First-principles data

Compound & Symmetry & System & Theory & Result & lab value \\
\hline
B2 NiGa & Pm-3m & - & r²SCAN & volume 11.9 Å³/atom & volume 12.09 Å³/atom (diffraction) \\
MnIrAl$_2$ & #123 & - & GGA-PBEsol & density of states within about 0.2 eV of the Fermi level 0.517 states/eV per atom; mean Fermi velocity 4.159 10⁵ m/s; spin polarisation near the Fermi level -69.30 %; shear modulus (Hill average) 111.7 GPa; Young's modulus (Hill average) 283.4 GPa; elastic constant C11 378.0 GPa & - \\
ordered AlTe$_{0.25}$Se$_{0.25}$S$_{0.5}$ & P3m1 & P3m1 configuration, 0% heteroatomic pairs & PBE+D3 & theoretical band gap 0.36 eV & - \\
TiSiC$_2$ & #186 & - & GGA-PBEsol & mean electron mass 0.37 m_e & - \\